First-principles data

platinum monogermanide (PtGe) (P6₃/mmc, hexagonal) | PET-OMAD-S (machine-learned potential) | cell volume per atom: 16.9 Å^3/atom [experiment: PtGe (Pnma): volume 16.08 Å³/atom (diffraction)]
Rb₄HCl₃ (P4/mmm, tetragonal), (100) biaxial strain, ε = -1% | PET-MAD-S 1.6 (machine-learned potential) | cell volume per atom: 34.3 Å^3/atom
SnHfO₃ (Pm-3m, cubic) | PBE+U (remark: without LO-TO splitting) | top zone-centre optical mode: 562 1/cm
IrNi₂Si₆ (P-3m1, trigonal) | DFT (PBE) | density of states N(E) averaged over approximately E_F ± 0.2 eV: 0.277 states/eV per atom
Y₃Sc₂GaN₆ (P3m1, trigonal) | PET-OMat-S (machine-learned potential) | Hill shear modulus: 80.60 GPa | modulus of elasticity (Hill average): 208.6 GPa | elastic stiffness c11: 309.7 GPa | elastic stiffness c12: 117.7 GPa | elastic stiffness c13: 80.18 GPa | elastic stiffness c33: 342.2 GPa
HfSnSe₄ (R-3m, rhombohedral) | DFT (PBEsol) | unit-cell edge length a: 4.550 angstrom | c: 24.01 angstrom | theoretical density: 7.095 g/cm³ | mean nearest-neighbour distance: 2.760 angstrom | shortest interatomic distance involving Sn: 2.924 angstrom
TlY2CuS4 (Cmcm) | r²SCAN+rVV10 | CBM effective mass: 0.61 mₑ
ordered Ga₀.₂₅Al₀.₇₅P₀.₅As₀.₅ (Pm, monoclinic), uniaxial strain ∥ [001]: +0.8% | DFT (PBEsol) | lowest optical-branch frequency at the BZ center (negative for an imaginary mode): 71.69 1/cm
ordered Sn₀.₀₆₂₅Ge₀.₁₈₇₅Si₀.₇₅ (R3m, rhombohedral), (0001) biaxial strain, ε = +0.75% | r2SCAN meta-GGA | unit-cell edge length a: 3.951 angstrom | c: 76.80 angstrom | theoretical density: 3.232 g/cm³ | mean nearest-neighbour distance: 2.384 angstrom | smallest first-neighbour distance of germanium: 2.407 angstrom | distance from germanium to the furthest atom in its first coordination sphere: 2.415 angstrom
scandium orthoaluminate (ScAlO₃) (C2/m, monoclinic) | DFT-LDA | cell volume per atom: 10.1 Å^3/atom [experiment: ScAlO3 (Pnma): volume 9.30 Å³/atom (293 K, diffraction)]
Ba2TiPbO6 (P4/mmm) | HSE06 hybrid DFT | computed bandgap: 2.01 eV
HgZn7Te8 (Pm), +3% biaxial strain in the (010) plane | r2SCAN meta-GGA | cell volume per atom: 30.5 Å^3/atom
ordered MgSn₀.₅Si₀.₅N₂ (I-4, tetragonal), uniaxial strain ∥ [001]: -1.6% | DFT (PBE) | lowest optical-branch frequency at the BZ center (negative for an imaginary mode): 224.1 1/cm | direction-averaged optical dielectric constant: 5.285 | direction-averaged n(0): 2.299 | Δn (n_e − n_o): 0.092
vanadium(IV) sulfide (VS₂) (P-3m1, trigonal) | rev-vdW-DF2 (remark: without LO-TO splitting) | top zone-centre optical mode: 430 1/cm [experiment: highest zone-centre phonon 390 cm⁻¹ (powder, 5 K, far-infrared absorption in a CsI pellet)]
WNbSi2 (Immm) | r2SCAN meta-GGA | density of states N(E) averaged over approximately E_F ± 0.2 eV: 0.515 states/eV per atom | average Fermi velocity: 7.217 10⁵ m/s
Ga4InAs5 (R3m) | PBE+D3(BJ) | cell volume per atom: 24.6 Å^3/atom